Computed values

WMoS₄ (tungsten molybdenum sulfide) in P6̄m2, +1.5% [0001] uniaxial strain by LDA (VWN) → computed bandgap 0.92 eV [observed: unstrained WMoS4 (alloy, P63/mmc): band gap 1.4 eV (photoluminescence at ambient conditions)]
ZrGeSi2O8 in C2 by r2SCAN → density ρ 2.956 g/cm3, average nearest-neighbor distance ⟨dNN⟩ 1.659 angstrom, cell length a 7.337 angstrom, lattice parameter b 7.295 angstrom, cell length c 7.306 angstrom, conventional unit-cell parameter β 91.03 °
Sc-Ni compound ScNi₅ in P6/mmm, -1.6% [0001] uniaxial strain by RPBE → computed bandgap 0.00 eV
Cu-Mn compound Cu₄Mn in R3̄m, external pressure of 4.5 GPa by PBE → mean atomic volume 11.7 Å3/atom